DFT results

beta-Bi₂Mo₂O₉ by LDA => formation enthalpy -1.99 eV per atom
monoclinic niobium(V) fluoride (#12) by MS2 => cell volume per atom 15.8 Å^3/atom [expt.: volume = 14.72 Å³/atom (diffraction)]
orthorhombic LaAl (#63) by PBE+D3 => unit cell dimension a 9.377 Å, unit-cell edge length b 7.668 Å, lattice constant c 5.653 Å
monoclinic Ba₂ZnSi₂O₇ (#15) by PBE => calculated smallest direct band-gap energy E_g,dir 4.19 eV
rhombohedral potassium metaborate (#167) by SCAN => unit cell dimension a 12.722 Å, lattice constant c 7.167 Å [expt.: a = 12.76, c = 7.34 Å (diffraction)]
monoclinic rubidium tetrachloroaurate(III) (#15) by optB88-vdW => calculated smallest direct band-gap energy E_g,dir 1.77 eV
monoclinic zirconium chloride (#13), at the r2SCAN+rVV10 geometry by RPA => energy required to separate the solid into free neutral atoms 4.11 eV per atom [expt.: cohesive energy = 4.28 eV per atom (heats of formation)]
1T-titanium(IV) telluride (#164) by HSE06 => cell volume per atom 29.3 Å^3/atom [expt.: volume = 26.76 Å³/atom (diffraction)]
cubic GdPt₂ (#227) by revPBE+D3 => unit cell dimension a 7.593 Å [expt.: a = 7.635 Å (MgCu2 type, X-ray diffraction)]
wurtzite-derived zinc silicon nitride by revPBE => cell volume per atom 10.7 Å^3/atom
hexagonal Eu₉MgB₂₀O₄₁S₂ (#176) by LDA => unit cell dimension a 8.151 Å, lattice constant c 24.677 Å
orthorhombic YCu₂ (#74) by PBE+D3 => cell volume per atom 17.1 Å^3/atom [expt.: volume = 18.07 Å³/atom (diffraction)]
manganese(II) aluminate spinel by PBE => cell volume per atom 10.1 Å^3/atom
orthorhombic barium nickel tetrafluoride (#36), at the r2SCAN+rVV10 geometry by HSE06 (remark: on the structure from r²SCAN+rVV10) => high-frequency dielectric constant 2.43
AlCl3 (C2/m) by revPBE (remark: it relaxed far from the starting structure) => cell volume per atom 32.2 Å^3/atom [expt.: volume = 22.09 Å³/atom (diffraction)]
EuRu4Sb12 (Im-3) by LDA => unit cell dimension a 9.207 Å [expt.: a = 9.282 Å (X-ray diffraction)]
B2 IrAl by rev-vdW-DF2 => formation enthalpy -0.93 eV per atom [expt.: formation enthalpy = -185.5 kJ/mol (powder, direct synthesis calorimetry)]
dolomite (calcium magnesium dicarbonate) by PBEsol => cell volume per atom 10.6 Å^3/atom [expt.: volume = 10.71 Å³/atom (diffraction)]
gallium monophosphide by optB88-vdW => second-order elastic constant C33 124 GPa, second-order elastic constant C44 64.0 GPa, second-order elastic constant C66 64.0 GPa [expt.: C44 = 70.3 GPa (298 K)]
CuAl2-type iron digermanide by vdW-DF2 => m_spin(Fe) 1.79 Bohr magnetons [expt.: ordered moment = 1.2 μB (tetragonal Al2Cu type, for Fe)]
alpha-Zn3P2 (P42/nmc) by PBE => calculated smallest direct band-gap energy E_g,dir 0.32 eV [expt.: band gap = 1.5 eV]
rocksalt ytterbium(II) telluride by revPBE => bulk modulus B_0 34 GPa [expt.: bulk modulus = 46 GPa (powder, high-pressure X-ray diffraction)]
perovskite rubidium trifluoromanganate (#221), lattice parameters and atomic positions from r2SCAN+U by r²SCAN+U with independent particles and G0W0's gap, where absorption reaches 1 per μm => calculated optical band gap 7.83 eV
tetragonal gadolinium dicarbide (#139) by PBE+D3 => m_spin(Gd) 6.81 Bohr magnetons
orthorhombic chromous orthosilicate (#70) by r²SCAN+U, at 300 K with vibrations => cell volume per atom 11.1 Å^3/atom [expt.: volume = 10.89 Å³/atom (diffraction)]
cristobalite-type boron orthophosphate (#82), using the r²SCAN-relaxed structure by DD-RSH-CAM => calculated energy band gap 12.42 eV
tetragonal calcium wolframate by SCAN => second-order elastic constant C33 147 GPa, second-order elastic constant C44 34.2 GPa, second-order elastic constant C66 41.5 GPa [expt.: C33 = 125 GPa (scheelite, single crystal, 298 K), C44 = 33.7 GPa (scheelite, single crystal, 298 K), C66 = 47.7 GPa (4.2 K, ultrasound velocities)]
orthorhombic lead hafnium oxide (#55) by PBEsol => ε_s 88.9 [expt.: static permittivity = 390 (300 K, at 100 kHz)]
monoclinic lithium zirconium oxide by HSE06 => calculated smallest direct band-gap energy E_g,dir 5.59 eV [expt.: smallest direct gap = 5.5 eV (powder, UV-vis diffuse reflectance)]
MAX-phase Ti₂AlN by PBE => unit cell dimension a 2.993 Å, lattice constant c 13.639 Å [expt.: a = 2.98, c = 13.61 Å (MAX phase)]
zircon terbium orthovanadate by r²SCAN+rVV10 => bulk modulus B_0 148 GPa [expt.: bulk modulus = 122 GPa (zircon, powder, 300 K, high-pressure synchrotron XRD)]
BaSnS2 (P21/c), on the r2SCAN+rVV10 structure by LC-ωPBE => calculated smallest direct band-gap energy E_g,dir 6.87 eV [expt.: band gap = 2.4 eV (monoclinic)]